{"formula": "In4Al2NSb5", "sg": "Pm", "xc": "GGA-PBEsol", "ΔHf [eV/atom]": 0.05}
{"formula": "Sc6CoNi", "sg": "Pmmm", "xc": "GGA-PBEsol", "density of states N(E) averaged over approximately EF ± 0.2 eV [states/eV per atom]": 1.476, "electron spin polarization in an energy window around EF [%]": 1.77, "maximum site-projected spin moment [μ_B]": 0.111}
{"formula": "La4PdO7", "sg": "C2/m", "case": "-4.5% strain along the [100] axis, no transverse cell relaxation", "xc": "r²SCAN", "remark": "doubtful", "effective mass of electrons [m0]": 0.47}
{"formula": "Co5CuAl4", "sg": "P4/mmm", "case": "at 10 GPa", "xc": "vdW-DF2", "net magnetization [μB/atom]": 0.00}
{"formula": "Ti2Si2O7", "sg": "C2/m", "xc": "GGA-PBEsol", "remark": "doubtful", "average nearest-neighbor distance [angstrom]": 1.709}
{"formula": "Mg4CdHgSn2Se8", "sg": "Pm", "xc": "r²SCAN", "ρ [g/cm³]": 4.720, "average nearest-neighbor distance [angstrom]": 2.634, "a-axis length [angstrom]": 7.304, "b lattice parameter [angstrom]": 4.220, "c lattice constant [angstrom]": 14.60, "lattice parameter β (conventional cell) [deg]": 90.02}
{"formula": "Sn2GeMgSe4", "sg": "Pm", "xc": "r2SCAN+rVV10", "volume per atom [Å3/atom]": 25.0}
{"formula": "CdCr2VO6", "sg": "R3", "case": "+1% uniaxial strain along [11-20]", "xc": "HSEsol", "maximum site-projected spin moment [μ_B]": 2.613}
{"formula": "r-BN", "case": "at 4.5 GPa", "xc": "B3LYP", "calculated lowest direct band-gap energy E_dir [eV]": 6.522, "observed": "BN (hexagonal (layered), P63/mmc): smallest direct gap = 6.42 eV (film, 300 K, photocurrent excitation spectroscopy)"}
{"formula": "TaFe3", "sg": "Pm-3m", "xc": "LDA", "Debye temperature derived from elastic moduli [K]": 427.3}
{"formula": "LaZn3Al", "sg": "I4mm", "case": "+1.6% axial strain in the [110] direction", "xc": "HLE17", "density of states N(E) averaged over approximately EF ± 0.2 eV [states/eV per atom]": 0.672}
{"formula": "BaNiSe2O8", "sg": "R-3", "xc": "SevenNet-0 (machine-learned potential)", "volume per atom [Å3/atom]": 14.3}